Computed values

In experiments on ZnBa2TeO6 (R-3m), the band gap is 3.52 eV (12-layer polytype, powder, UV-visible absorption). With hybrid DFT (HSE06), we obtain for rhombohedral ZnBa<sub>2</sub>TeO<sub>6</sub> [R-3m] a calculated band gap of 3.93 eV.

With DFT (r2SCAN), we obtain for Ag6Cd3As4Se9S3 [R3] a calculated band gap of 1.06 eV.

With hybrid DFT (HSE06), we obtain for tetragonal Sn<sub>2</sub>GeSi [I-42d] a calculated band gap of 0.59 eV.

With r2SCANh, we obtain for rhombohedral Mn<sub>2</sub>NiPbO<sub>6</sub> [R-3] a calculated band gap of 2.91 eV.

With DD-r2SCANH with spin-orbit coupling, we obtain for Zn3Al2Si7Se4 [P-4m2] a calculated band gap of 1.05 eV.

Calculations on rhombohedral Rh<sub>3</sub>CrO<sub>6</sub> [R3] with hybrid DFT (HSE06) yield a calculated band gap of 2.78 eV.

Experimentally, VCu3S4 (P-43m) has a band gap of 1.3 eV (infrared absorption edge). Calculations on sulvanite VCu<sub>3</sub>S<sub>4</sub> with hybrid DFT (HSE06) yield a calculated band gap of 2.03 eV.

Calculations on CaScGaO4 [Pnma] with hybrid DFT (HSE06) yield a calculated band gap of 5.43 eV.